crystal & symmetry & system & theory & result & observed \\
\hline
C15 ScAl2 & - & - & DFT-r2SCAN & ΔEf -0.53 eV per atom & formation enthalpy -141.6 kJ/mol (reaction calorimetry) \\
MnCoIrSi & #129 & - & DFT-r2SCAN & density ρ 11.38 g/cm3; energy above the lowest-energy combination of other phases -13 meV/atom; crystal binding energy relative to isolated atoms 5.50 eV per atom; Fermi-level density of states 0.17 per eV per atom & - \\
CsPaSe3 & #194 & - & DFT-HSE06 & calculated band-gap energy 1.47 eV & - \\
CaCl2O8 & #2 & - & a learned potential, which relaxed it where DFT didn't & volume after relaxation with a machine-learning potential only 14.29 Å^3/atom; formation energy after relaxation with a machine-learned potential only -0.695 eV per atom; energy above the convex hull after relaxation with a machine-learned potential alone 104 meV/atom & - \\
Tl3AgCr4O14 & C2/c & - & r²SCAN+rVV10 & V/N 15.1 Å^3/atom & - \\
CsTlBr4 & I41/a & - & DFT-HSE06 & calculated band-gap energy 3.08 eV & - \\
δ-WC & - & - & DFT-r2SCAN & density ρ 15.62 g/cm3; energy above the lowest-energy combination of other phases -173 meV/atom; Fermi-level density of states 0.137 per eV per atom & density 15.63 g/cm³ (given as specific gravity) \\
LiLuOF2 & Cmcm & - & DFT-HSE06 & ΔEf -3.55 eV per atom & - \\
Y3O4Br & #63 & - & r²SCAN+rVV10 & total magnetic moment per atom 0.00 μB per atom & - \\
RbPb2Br5 & #140 & - & DFT-r2SCAN & total magnetic moment per atom 0.00 μB per atom & - \\
h-W2N3 & - & no spin & DFT-r2SCAN & ΔEf -0.19 eV per atom & - \\
PBr4Cl5 & P1 & - & r²SCAN+D4 & ΔEf -0.46 eV per atom & - \\
TaMnFeBe & #216 & - & DFT-r2SCAN & V/N 12.7 Å^3/atom & - \\
NaAgS & #12 & - & DFT-r2SCAN & density ρ 3.88 g/cm3; crystal binding energy relative to isolated atoms 3.04 eV per atom & - \\
CsCoF4 & P4/mmm & - & DFT-r2SCAN & density ρ 4.53 g/cm3; crystal binding energy relative to isolated atoms 4.04 eV per atom & - \\
LuAlSe3 & #62 & - & r²SCAN+rVV10 & V/N 27.1 Å^3/atom & - \\
c-Zr3N4 & #220 & - & DFT-PBE & bulk modulus B 190 GPa & bulk modulus 213 GPa (equation of state) \\
LiAsO2 & #29 & - & DFT-HSE06 & calculated smallest direct gap 5.46 eV & - \\
KGaTi2O6 & #38 & no spin & DFT-r2SCAN & ΔEf -2.83 eV per atom & - \\
Ge3O4F4 & #4 & - & r²SCAN+rVV10 & ΔEf -2.19 eV per atom & - \\
AgYS2 & #166 & no spin & r²SCAN+rVV10 & bulk modulus B 74 GPa & - \\
MgBe2TeO6 & #7 & - & DFT-r2SCAN & total magnetic moment per atom 0.00 μB per atom & - \\
CoFeF6 & #14 & - & DFT-HSE06 & calculated band-gap energy 4.00 eV & - \\
Fe2OF4 & #10 & - & r²SCAN+U & density ρ 3.61 g/cm3; energy above the lowest-energy combination of other phases 26 meV/atom & - \\